Computed values

Ge5Si7 [Cm], +1% biaxial strain in the (001) plane | PBEsol | directionally averaged hole effective mass (harmonic mean): 0.162 m_e
LiMnPO<sub>4</sub> [I-4] | PBE | crystallographic density D<sub>x</sub>: 2.894 g/cm3 | mean distance to the closest neighbouring atom: 1.697 angstrom | a: 4.884 angstrom | c: 7.547 angstrom | shortest interatomic distance involving Mn: 2.067 angstrom; vs expt.: LiMnPO4 (lithiophilite, Pnma): density = 3.34 g/cm³
W [Im-3m] | CHGNet 0.3.0 (machine-learned potential) | Voigt–Reuss–Hill shear modulus: 53.58 GPa | aggregate Young's modulus Y (VRH): 150.6 GPa | c<sub>11</sub>: 321.3 GPa | c<sub>12</sub>: 235.7 GPa | c<sub>44</sub>: 62.29 GPa | Voigt-Reuss-Hill Poisson ratio ν<sub>VRH</sub>: 0.405; vs expt.: shear modulus = 160 GPa (bcc, polycrystal), Young's modulus = 406 GPa (bcc, 298 K), C11 = 523.3 GPa (single crystal, 300 K, adiabatic), C12 = 198 GPa (bcc, single crystal, 298 K), C44 = 151.4 GPa (cubic, single crystal, 293 K), Poisson's ratio = 0.28 (bulk)
HfWCoSi<sub>2</sub> [I-4m2], +3% biaxial strain in the (001) plane, other dimensions held | PET-OMat-S (machine-learned potential) | E<sub>strain</sub>: 27.89 meV atom⁻¹ | average in-plane stress (tensile positive): 9.139 GPa
YTaO4 [I-4m2], +2.4% biaxial strain in the (001) plane | rev-vdW-DF2 | calculated min. direct gap: 2.958 eV; vs expt.: unstrained YTaO4 (C2/c): optical gap = 5.0 eV (single crystal, absorption edge from Tauc plots of polarized transmittance)
NiS [P4/nmm] | LDA | formation enthalpy: -0.43 eV per atom; vs expt.: NiS (millerite, R3m): formation enthalpy = -82 kJ/mol (298.15 K)
rock-salt LaAs [Fm-3m] | rSCAN (remark: without LO-TO splitting) | highest phonon wavenumber at q = 0 (without LO–TO splitting): 122 cm⁻¹
Ba<sub>2</sub>ZrTiO<sub>6</sub> [P4mm] | SevenNet-0 (machine-learned potential) | mean atomic volume: 14.5 Å³/atom